| Compound | Symmetry | Case | measured | Method | Remark | Result |
|---|---|---|---|---|---|---|
| Al6 Nb1 Ti2 | C222, no. 21 | - | - | MACE-MPA-0 (machine-learned potential) | - | average volume per atom 16.9 A^3/atom |
| EuPdSi | P213 | - | - | PBE+U | - | enthalpy of formation -0.76 eV/atom |
| C2 Ge5 Si3 | R3m, no. 160 | (0001) biaxial strain, ε∥ = +3%, ε⊥ = 0 | - | PBEsol | - | mean NN distance 2.189 Å; shortest center-to-vertex distance in the Si coordination polyhedron 2.214 Å; longest Si–X distance (X = first-shell neighbor) 2.425 Å |
| Ag3 Cd1 | P63/mmc, no. 194 | +1% uniaxial strain parallel to [11-20] | - | PBEsol | - | average volume per atom 17.4 A^3/atom |
| beta-stannous selenide | Cmcm, no. 63 | +1.6% (010) biaxial strain | unstrained SnSe (Fm-3m): volume = 27.27 Å³/atom (diffraction) | r²SCAN+rVV10 | - | average volume per atom 27.3 A^3/atom |
| Li2 O2 Pd1 | Immm, no. 71 | +1% (100) biaxial strain | unstrained Li2 O2 Pd1 (Immm): volume = 10.41 Å³/atom (diffraction) | RPBE | - | average volume per atom 11.3 A^3/atom |
| Ga1 N2 Sc1 | R-3m, no. 166 | - | - | HSEsol | - | calculated min. direct gap 2.394 eV |
| Mg1 O2 Zn1 | Pmc21, no. 26 | -1% uniaxial strain parallel to [100] | - | PBEsol | - | cell parameter a 3.237 Å; unit cell dimension b 5.632 Å; lattice constant c 5.175 Å; density ρ 4.283 g cm⁻³; mean NN distance 1.965 Å; shortest center-to-vertex distance in the O coordination polyhedron 1.960 Å |
| Cd1 Hg5 Te6 | C2, no. 5 | +3% (001) biaxial strain | - | PET-OMat-S (machine-learned potential) | - | average volume per atom 35.1 A^3/atom |
| bismuth antimonate | P-4m2, no. 115 | at 15 GPa | - | LDA | - | density of states N(E) averaged over approximately EF ± 0.2 eV 0.146 states/eV per atom |
| Bi1 Cd1 P1 Ru1 | R3m, no. 160 | - | - | r²SCAN | doubtful: it includes the strain energy of another functional's geometry | enthalpy of formation 0.06 eV/atom |
| La2 Ni1 O10 Ti3 | I-4m2, no. 119 | -1.5% (110) biaxial strain | - | PBEsol | - | density of states N(E) averaged over approximately EF ± 0.4 eV 0.165 states/eV per atom; ΔE vs. the undeformed cell 4.970 meV/atom; direction-averaged in-plane stress σip (positive for tension) -4.282 GPa |
| N2 O8 Zn3 | P21/c, no. 14 | - | - | PBEsol | - | density ρ 4.567 g cm⁻³; mean NN distance 1.521 Å; cell parameter a 4.628 Å; unit cell dimension b 8.828 Å; lattice constant c 7.767 Å; conventional unit-cell parameter β 126.2 deg |
| zirconium(III) nitride | P63/mmc, no. 194 | - | - | vdW-DF-C09 | doubtful | mean magnitude of the group velocity on the Fermi surface 4.754 10⁵ m/s |
| AgTaO3 | R-3c | - | - | HSE06@PBE | - | calculated electronic band gap 3.75 eV |
| MnPdGe | P-62m | spins alternating (0001) planes | - | PBE | - | density of states N(E) averaged over approximately EF ± 0.4 eV 0.513 states/eV per atom; largest single-site spin moment (m_max) 3.535 μB; energy difference ΔE with respect to the ferromagnetically initialised state 67.20 meV per Mn atom |
| Mg1 Te4 Zn3 | Cm, no. 8 | - | - | SevenNet-l3i5+D3(BJ) (machine-learned potential) | - | average volume per atom 29.6 A^3/atom |
| Se3 Te1 W2 | P3m1, no. 156 | +0.5% (0001) biaxial strain | - | optB88-vdW | - | orientationally averaged effective hole mass (harmonic average) 0.993 m₀; ΔE vs. the undeformed cell 0.661 meV/atom; direction-averaged in-plane stress σip (positive for tension) 0.937 GPa |
| scandium orthoaluminate | C2/m, no. 12 | - | - | PBEsol | doubtful | electron effective mass m* 1.38 m₀ |
| Mo1 Se2 Te2 W1 | P-6m2, no. 187 | - | - | rVV10 | - | bulk modulus K 46 GPa |
| FeNi3B2 | Fmm2 | +2% uniaxial strain along [010] | - | AM05 | not the ground state | density of states N(E) averaged over approximately EF ± 0.2 eV 0.804 states/eV per atom; spin polarization ratio near the Fermi energy -28.66 %; largest single-site spin moment (m_max) 1.813 μB |
| Ta2WGe6 | C222 | - | - | PBE | - | cell parameter a 4.958 Å; unit cell dimension b 8.657 Å; lattice constant c 6.757 Å; density ρ 11.24 g cm⁻³; mean NN distance 2.661 Å; shortest center-to-vertex distance in the W coordination polyhedron 2.658 Å |
| Cd2STe | P3m1 | - | - | PBEsol | - | stiffness matrix element C44 11.86 GPa; νH 0.367; vL (polycrystal) 3.514 km s⁻¹; transverse sound velocity vt of the polycrystalline aggregate 1.609 km s⁻¹; Debye temperature from elastic constants 175.1 K |
| Li1 O6 Rb1 Ta2 | P4/mmm, no. 123 | - | - | PBE | - | average volume per atom 12.9 A^3/atom |
| rutile hafnium(IV) oxide | - | at 9 GPa | HfO2 (phase not stated) at ambient pressure: density = 10.108 g/cm³ (X-ray diffraction) | r²SCAN | - | density ρ 9.742 g cm⁻³; mean NN distance 2.047 Å; d_min(Hf–any atom) 2.047 Å |
| tetragonal copper tetraiodomercurate | - | +1.2% (100) biaxial strain | - | GFN1-xTB (tight binding) | - | electron effective mass m* 0.24 m₀ |
| Bi2Pd | I4/mmm | -2.4% uniaxial strain along [110] | - | optB88-vdW | - | density of states N(E) averaged over approximately EF ± 0.2 eV 0.425 states/eV per atom; mean magnitude of the group velocity on the Fermi surface 8.408 10⁵ m/s; ΔE vs. the undeformed cell 2.380 meV/atom; tension-positive uniaxial stress -1.143 GPa |
| S1 Se1 V1 | - | 2D form | - | MACE-MPA-0 (machine-learned potential) | - | average in-plane Young's modulus Y2D 86.22 N/m |
| Al1 Ru1 | Pm-3m, no. 221 | fixed AlNi cell | - | MACE-MPA-0 (machine-learned potential) | without LO-TO splitting | highest phonon wavenumber at q = 0 (without LO–TO splitting) 396 cm⁻¹ |
| O4 Ti1 W1 | Cmmm, no. 65 | +3% (010) biaxial strain | - | PBEsol | - | density of states N(E) averaged over approximately EF ± 0.2 eV 0.675 states/eV per atom; ΔE vs. the undeformed cell 35.48 meV/atom; direction-averaged in-plane stress σip (positive for tension) 16.40 GPa |
| Hf2 O8 Ti1 Zr1 | I-42m, no. 121 | +1% uniaxial strain parallel to [110] | - | r²SCAN | - | calculated min. direct gap 3.931 eV |
| 2H-WSe2 | P63/mmc | -1.5% biaxial strain in the (0001) plane | unstrained WSe2 (P63/mmc): static permittivity = 16 (in the basal plane) | PBE+D3(BJ) | - | static dielectric constant ε0 13.3 |